| Crystal | Space group | Case | experimental value | Method | Remark | Result |
|---|---|---|---|---|---|---|
| W$_{2}$Zr | Fd$\bar{3}$m, no. 227 | - | a = 7.615 Å (diffraction) | GGA-PBEsol | - | lattice parameter along the a axis 7.583 Å |
| orthorhombic magnesium silicon nitride | - | (100) slab, film thickness 13.2 Å | - | TPSS | doubtful: it includes the strain energy of another functional's geometry | surface energy σ 1.95 J/m^2 |